r²SCAN+U predicts that Sr2PuHfO6 [C2/m, #12] has an average volume per atom of 14.8 Å³ per atom.
DFT-r2SCAN gives Hf3Mo3AsP2 [P-62m, #189] an average volume per atom of 16.1 Å³ per atom.
DFT-r2SCAN predicts that PaNp2S6 [Immm, #71] has an average volume per atom of 23.1 Å³ per atom.
DFT-r2SCAN gives SrAg3In9 [C2/m, #12] an average volume per atom of 24.3 Å³ per atom.
r²SCAN+rVV10 predicts that Gd2TeI2 [R-3m, #166] has an average volume per atom of 34.8 Å³ per atom.
r²SCAN+U+rVV10 predicts that KAgMnBr4 [P21/m] has an average volume per atom of 29.7 Å³ per atom.
DFT-r2SCAN predicts that La2Ag5Zn5 [Pmmm, #47] has an average volume per atom of 19.5 Å³ per atom.
r²SCAN+U predicts that LiCrMo2O8 [P-1, #2] has an average volume per atom of 13.0 Å³ per atom.
DFT-r2SCAN gives Ti4N [Pm-3m, #221] an average volume per atom of 14.4 Å³ per atom.
r²SCAN+rVV10 predicts that RbK2RhCl6 [Pmmn, #59] has an average volume per atom of 30.9 Å³ per atom.
r²SCAN+rVV10 predicts that C7H13ClOPdS [P-1] has an average volume per atom of 9.3 Å³ per atom. In the lab, it shows a volume of 9.89 Å³/atom (173 K, diffraction).
DFT-r2SCAN gives CaAsP [Pm] an average volume per atom of 21.8 Å³ per atom.
r²SCAN+rVV10 predicts that C13H16Cl3NO7 [P-1] has an average volume per atom of 10.0 Å³ per atom.
DFT-r2SCAN gives Mg3In2Sn2 [C2/m, #12] an average volume per atom of 25.6 Å³ per atom.
r²SCAN+rVV10 gives C24H38N8O8 [P-1] an average volume per atom of 8.8 Å³ per atom.
r²SCAN+U+rVV10 gives Cs2NaMoBr6 [Fm-3m, #225] an average volume per atom of 32.7 Å³ per atom.